AgZn2GaS4 (space group Pmn21) / GGA-PBEsol / ΔHf -0.67 eV atom⁻¹
Mn3Cu3AsP2 (space group P-62m) / PET-OMat-S (machine-learned potential) (remark: not the ground state) / ΔHf -0.09 eV atom⁻¹
zirconium tungsten tantalum silicide ZrW2TaSi8 (space group C222, #21) / PET-OMat-S (machine-learned potential) / ΔHf -0.36 eV atom⁻¹
HfTiSi2 (space group R-3m) / GGA-PBEsol / ΔHf -0.54 eV atom⁻¹
CuAl3 (space group Cmmm) / GGA-PBE / ΔHf -0.06 eV atom⁻¹
ordered VS1.5Se0.5 (space group P-3m1, #164) / PBE+D3(BJ) / ΔHf -0.91 eV atom⁻¹
Hf2SiN3 (space group C2/m) / GGA-PBEsol / ΔHf -1.23 eV atom⁻¹
hafnium titanium nitride HfTi6N7 (space group I4/mmm, #139) / GGA-PBEsol / ΔHf -1.94 eV atom⁻¹
CuSbSe2 (space group P3m1, #156) / GGA-PBEsol / ΔHf 0.00 eV atom⁻¹ [experiment: CuSbSe2 (Pnma): formation enthalpy -98.4 kJ/mol (at 298 K, by electromotive force measurements)]
lutetium cadmium aluminum carbide LuCdAlC2 (space group P-4m2, #115) / GGA-PBEsol (remark: doubtful: it includes the strain energy of another functional's geometry) / ΔHf 0.45 eV atom⁻¹
ordered Cd0.25Zn0.75F2 (space group C2/m, #12) / PET-MAD-S 1.6 (machine-learned potential) / ΔHf -2.58 eV atom⁻¹
ordered HfSSe0.5Te0.5 (space group P3m1, #156) / DFT-LDA / ΔHf -1.31 eV atom⁻¹
potassium thallium iodide KTlI2 (space group P-3m1, #164) / SevenNet-l3i5 (machine-learned potential) / ΔHf -1.18 eV atom⁻¹
Pr2CuO4 (space group I4/mmm) / GGA-PBEsol / ΔHf -2.76 eV atom⁻¹
lead bismuth tantalum oxide Pb2BiTaO6 (space group Fm-3m, #225) / PW91 / ΔHf -1.72 eV atom⁻¹
thallium titanium tin fluoride Tl4TiSnF12 (space group P-3m1, #164) / DFT-LDA / ΔHf -2.64 eV atom⁻¹
yttrium aluminum oxide YAlO3 (space group R-3c, #167) / r²SCAN / ΔHf -3.68 eV atom⁻¹ [experiment: YAlO3 (perovskite, Pnma): formation enthalpy -1813.4 kJ/mol, or -3.7589 eV/atom (298 K)]
Cs2IBr (space group P4/mmm) / GGA-PBEsol / ΔHf -1.79 eV atom⁻¹
Ta2CrC3 (space group P-3m1) / PET-OMat-S (machine-learned potential) / ΔHf -0.35 eV atom⁻¹
Ni3Mn3AsP2 (space group P-6, #174) / DFT-LDA (remark: doubtful: it includes the strain energy of another functional's geometry) / ΔHf -0.46 eV atom⁻¹
ordered CuIn0.5Al0.5O2 (space group P2/m, #10) / GGA-PBE / ΔHf -1.50 eV atom⁻¹
barium iridium manganese oxide Ba3IrMn2O9 (space group R-3m, #166) / PBE+U / ΔHf -2.33 eV atom⁻¹
Cd6SSe4Te (space group P3m1, #156) / AM05 (remark: doubtful: it includes the strain energy of another functional's geometry) / ΔHf -0.53 eV atom⁻¹
sodium bismuth selenide Na3BiSe4 (space group I-43m, #217) / PET-OMAD-S (machine-learned potential) / ΔHf -0.63 eV atom⁻¹